First-principles data

| crystal | symmetry | system | theory | V/N [A^3/atom] | measured |
|---|---|---|---|---|---|
| ZrN (zirconium nitride) | P63/mmc | -1.5% biaxial strain in the (0001) plane | PBEsol | 11.6 | unstrained ZrN (Fm-3m): volume = 11.99 Å³/atom (diffraction) |
| Li1 N1 Pb1 | P42/mmc | - | PBEsol | 16.6 | - |
| C1 Hf3 N3 Ti1 | P4mm | - | r2SCAN | 11.3 | - |
| RbYTiO4 | I4mm | - | BLYP | 16.8 | - |